Computed values

We ran r²SCAN on CuAuSn (space group I4/mmm) (+1.5% uniaxial strain along [110]) and found that its mean density of states in a window of roughly ±0.2 eV centred on E$_{F}$ is 0.285 states/eV per atom, its strain energy is 0.849 meV per atom and its uniaxial stress (tension positive) is 0.931 GPa.
We ran PBEsol on InAlMo2O8 (space group P-3m1) and found that its heat of formation is -2.08 eV/atom.
When Na$_{2}$InNbO$_{4}$ (space group #121) is calculated with MACE-MPA-0 (machine-learned potential) (remark: doubtful: it relaxed to a cell whose proportions differ from the given one's by over 8%), the average volume per atom is 18.1 A^3/atom.
When WNb4CN4 (space group P-6m2) is calculated with rSCAN, the mean density of states in a window of roughly ±0.2 eV centred on E$_{F}$ is 0.246 states/eV per atom.
When Ti4Zn3Hg (space group I4/mmm) is calculated with r²SCAN, the magnetization M is 0.46 μ_B/atom.
We ran rVV10 on Ca2Ge4AsP3 (space group Pm) (+4.5% shear strain between [010] and [001]) (remark: without LO-TO splitting) and found that its maximum zone-center phonon frequency (no LO-TO splitting) is 296 1/cm.
We ran HSE06 on BaEu3Zn2 (space group P4mm) and found that its K$_{0}$ is 17 GPa.
When Lu$_{2}$MnCo$_{2}$ (space group #71) is calculated with HSE06 (remark: doubtful: it relaxed to a cell whose proportions differ from the given one's by over 8%), the wavenumber of the lowest-lying optical phonon at the Brillouin zone centre (negative if imaginary) is -185.2 1/cm.
When Sr$_{2}$TeH$_{2}$ (space group #139) is calculated with AFQMC, the cohesive energy is 3.272 eV/atom.
When TiRuAl$_{2}$ (space group #216) is calculated with PBEsol, the K$_{0}$ is 172 GPa.
When LaPd$_{2}$Ga (space group #166) is calculated with HSE06, the wavenumber of the lowest-lying optical phonon at the Brillouin zone centre (negative if imaginary) is 85.07 1/cm.
When Mo$_{3}$Ni$_{2}$ (space group #12) (on the lattice of Fe3Ni2) is calculated with PBEsol+SOC, the mean density of states in a window of roughly ±0.2 eV centred on E$_{F}$ is 0.400 states/eV per atom.
We ran PET-MAD-S 1.6 (machine-learned potential) on Ba$_{2}$Au$_{3}$Pb (space group #25) (remark: without LO-TO splitting) and found that its maximum zone-center phonon frequency (no LO-TO splitting) is 126 1/cm.
We ran HSE06 on NbW$_{4}$Mo (space group #12) (at 2 GPa) and found that its mean density of states in a window of roughly ±0.2 eV centred on E$_{F}$ is 0.299 states/eV per atom.
We ran r2SCAN+D3(BJ)-ATM on spinel zinc silicate and found that its ε$_{s}$ is 11.2. Experimentally, Zn2SiO4 (R-3) has a static permittivity of 6.6 (polycrystal, millimetre-wave dielectric measurement).
When MnBeGeSiAs$_{4}$ (space group #82) is calculated with HSE06, the heat of formation is -0.23 eV/atom.
When Ti5AlC2 (space group P-6m2) is calculated with HSE06, the mean density of states in a window of roughly ±0.2 eV centred on E$_{F}$ is 0.263 states/eV per atom.
We ran r²SCAN on Na$_{6}$OSe$_{2}$ (space group #164) and found that its average volume per atom is 20.0 A^3/atom.
When Ba$_{2}$CoGa (space group #160) (+1% uniaxial strain along [11-20]) is calculated with LDA (remark: doubtful), the mean Fermi velocity ⟨v$_{F}$⟩ is 2.232 10⁵ m/s.
We ran GAM on HfZrSn2Te8 (space group I-4m2) and found that its average volume per atom is 36.9 A^3/atom.
When PbZnHg$_{2}$S$_{4}$ (space group #121) is calculated with HSE06 (remark: doubtful: it includes the strain energy of another functional's geometry), the mixing energy relative to PbHg$_{3}$S$_{4}$ and PbZn$_{3}$S$_{4}$ in the I$\bar{4}$2m structure is -8.258 meV per atom.
When Sc$_{3}$SbGa$_{4}$O$_{12}$ (space group #3) is calculated with HSE06, the heat of formation is -2.46 eV/atom.
When NbZn$_{2}$Ga (space group #123) is calculated with PET-OMat-S (machine-learned potential), the heat of formation is -0.25 eV/atom.
We ran PET-MAD-S 1.6 (machine-learned potential) on SiGe$_{7}$ (space group #115) (at 8 GPa) and found that its wavenumber of the lowest-lying optical phonon at the Brillouin zone centre (negative if imaginary) is 63.77 1/cm.